hcp Ag (P63/mmc)
functional: EAM (force field)
mean atomic volume: 17.0 Å^3/atom
experiment: volume = 17.81 Å³/atom (diffraction)

SnSrHfTiO6 (Pmm2, no. 25)
functional: SevenNet-l3i5 (machine-learned potential)
mean atomic volume: 13.8 Å^3/atom

FeCo3PtNi3 (P-4m2), +1.6% uniaxial strain along [001]
functional: EAM (force field)
mean atomic volume: 11.4 Å^3/atom

InGaAsSb (R3m, no. 160), +1% biaxial strain parallel to (10-10)
functional: MACE-MPA-0 (machine-learned potential)
mean atomic volume: 30.5 Å^3/atom

VPO5 (C2/c, no. 15)
functional: r2SCAN
mean atomic volume: 11.2 Å^3/atom
experiment: VPO5 (Pnma): volume = 11.87 Å³/atom (diffraction)

manganese tantalum niobium oxide (MnTa2NbO8) (Imm2, no. 44)
functional: PBEsol
remark: not the ground state
mean atomic volume: 11.5 Å^3/atom

potassium sodium sulfide (K5NaS3) (P-62m, no. 189)
functional: PBE
mean atomic volume: 33.8 Å^3/atom

Ga8Se5S3 (P3m1)
functional: PBE+D3(BJ)
mean atomic volume: 23.2 Å^3/atom

TiTaGe2Si2 (F222, no. 22), -0.75% [100] uniaxial strain
functional: PBEsol
mean atomic volume: 14.8 Å^3/atom

half-Heusler YPtSb, +2% biaxial strain parallel to (001)
functional: PBE
mean atomic volume: 24.7 Å^3/atom
experiment: unstrained YPtSb (F-43m): volume = 23.05 Å³/atom (diffraction)

cesium samarium manganese selenide (CsSmMnSe4) (P212121, no. 19)
functional: PBE
mean atomic volume: 31.2 Å^3/atom

ScAl2B5N8 (Cm, no. 8)
functional: PBEsol
mean atomic volume: 7.9 Å^3/atom

SiO2 (I-4m2, no. 119)
functional: SevenNet-l3i5 (machine-learned potential)
mean atomic volume: 21.4 Å^3/atom
experiment: SiO2 (P3121): volume = 12.58 Å³/atom (diffraction)

PbSi5C3Ge3 (P3m1, no. 156)
functional: PBEsol
mean atomic volume: 16.8 Å^3/atom

ordered Hf0.5Ti0.5Si (P21/m, no. 11), -2.4% [100] uniaxial strain
functional: PET-OMAD-S (machine-learned potential)
mean atomic volume: 15.5 Å^3/atom

Mo3Re (P4/mmm)
functional: PET-OMat-S (machine-learned potential)
mean atomic volume: 15.6 Å^3/atom

SnSSe (P3m1, no. 156), 40% unlike-species pairs, P3m1 ordering
functional: LDA
mean atomic volume: 23.0 Å^3/atom

cubic BaZrO3 (Pm-3m, no. 221), under 6 GPa
functional: PBE
mean atomic volume: 14.6 Å^3/atom
experiment: BaZrO3 (Pm-3m) at ambient pressure: volume = 14.73 Å³/atom (diffraction)

hafnium tantalum niobium nitride (HfTaNbN3) (Imm2, no. 44), under 16 GPa
functional: PBEsol
mean atomic volume: 10.3 Å^3/atom

K2AgGaCl6 (Fm-3m), -0.5% biaxial strain in the (111) plane
functional: PBEsol
mean atomic volume: 24.8 Å^3/atom

GeSi2O6 (C222, no. 21), +1.2% biaxial strain parallel to (100)
functional: r2SCAN
mean atomic volume: 14.7 Å^3/atom

ordered Hf0.375Ti0.625Si (Pm, no. 6)
functional: PET-MAD-S 1.6 (machine-learned potential)
mean atomic volume: 15.7 Å^3/atom

wurtzite BeO (P63mc), +1% uniaxial strain along [11-20]
functional: MACE-MPA-0 (machine-learned potential)
mean atomic volume: 7.1 Å^3/atom
experiment: unstrained BeO (P63mc): volume = 6.90 Å³/atom (diffraction)

phenacite-type Ge3N4
functional: PET-OMat-S (machine-learned potential)
mean atomic volume: 12.7 Å^3/atom